Simulation summary

1. (102̄) monoclinic Fe₅Ga₂Si surface [C2/m, no. 12]: DFT (r2SCAN) work function φ 4.45 eV
2. (0001) rhombohedral Nb₂Cr₂C₃ surface [R3̄m, no. 166]: DFT (r2SCAN) work function φ 4.10 eV
3. (102) tetragonal Gd₂Cu₂As₃O surface [P4/nmm, no. 129]: DFT (r2SCAN) work function φ 4.65 eV
4. (031) orthorhombic Sc₅Ir₂Ga₅ surface [Immm, no. 71]: DFT (r2SCAN) work function φ 3.98 eV
5. (201̄) monoclinic Mg₃CuGa₃ surface [C2/m, no. 12]: DFT (r2SCAN) work function φ 3.78 eV
6. ScPt2Si [Cmcm], (131) surface: DFT (r2SCAN) work function φ 4.28 eV
7. SrNi2Ge [P63/mmc], (0001) surface, no spin: r2SCAN+rVV10 work function φ 2.49 eV
8. (112) Nb₅SiB₂ T2 phase surface: DFT (r2SCAN) work function φ 3.35 eV
9. YVB4 [Pbam], (041) surface: DFT (r2SCAN) work function φ 3.90 eV
10. (100) cubic Pr₁₂Ni₆Ge surface [Im3̄, no. 204], NSP calculation: DFT (r2SCAN) work function φ 2.92 eV
11. (101̄2) trigonal LaMg₂Bi₂ surface [P3̄m1, no. 164]: DFT-PBEsol work function φ 3.65 eV
12. (401) monoclinic Ta₂NiSe₇ surface [C2/m, no. 12], NSP calculation: r2SCAN+rVV10 work function φ 5.26 eV
13. (111) CsCl-type TiFe surface, NSP calculation: DFT (r2SCAN) work function φ 3.71 eV
14. (011̄5) rhombohedral Ti₄V₃ surface [R3̄m, no. 166]: DFT (r2SCAN) work function φ 3.56 eV
15. (201̄) monoclinic Rh₃Te₄ surface [C2/m, no. 12]: r2SCAN+rVV10 work function φ 4.75 eV
16. (111) orthorhombic GdSn surface [Cmcm, no. 63]: DFT (r2SCAN) work function φ 3.89 eV
17. (114) tetragonal ThPd₅Ag₂ surface [I4/mmm, no. 139]: r2SCAN+rVV10 work function φ 4.22 eV
18. (131) orthorhombic CaCoSi₂ surface [Cmcm, no. 63], NSP calculation: DFT (r2SCAN) work function φ 3.88 eV
19. Y3HfN4 [Cmmm], (201) surface: DFT (r2SCAN) work function φ 1.74 eV
20. (011̄5) rhombohedral ScPd₄Al₃ surface [R3̄m, no. 166]: DFT (r2SCAN) work function φ 4.21 eV
21. (0001) 2H-NbSe₂ surface: r2SCAN+rVV10 work function φ 5.77 eV; vs experiment: NbSe2 (P63/mmc): work function 5.9 eV
22. (103) tetragonal LaNb₂Ge₂ surface [I4/mmm, no. 139]: DFT-PBEsol work function φ 3.46 eV
23. (101) tetragonal PtInGe surface [P4/nmm, no. 129]: DFT (r2SCAN) work function φ 4.39 eV
24. (111) cubic Nb₆InSb surface [Pm3̄, no. 200]: DFT (r2SCAN) work function φ 3.81 eV
25. (111) orthorhombic Zr₂CuGe₄ surface [Cmcm, no. 63]: DFT (r2SCAN) work function φ 4.23 eV
26. (202̄1) hexagonal NbCrSi surface [P6̄2m, no. 189], NSP calculation: DFT-PBEsol work function φ 4.36 eV
27. (101̄0) hexagonal Ru₃Os surface [P6₃/mmc, no. 194]: DFT (r2SCAN) work function φ 4.75 eV
28. (170) orthorhombic SrRhCd₂ surface [Cmcm, no. 63]: DFT (r2SCAN) work function φ 2.90 eV
29. (001) monoclinic Nb₂V₂C₃ surface [C2/m, no. 12]: DFT (r2SCAN) work function φ 3.77 eV
30. (101̄2) hexagonal Ti₅Ga₃B surface [P6₃/mcm, no. 193]: DFT (r2SCAN) work function φ 4.17 eV
31. (100) cubic MgZr₃ surface [Pm3̄n, no. 223]: DFT (r2SCAN) work function φ 3.62 eV
32. Sc2N [R-3m], (0001) surface: DFT-PBEsol work function φ 4.32 eV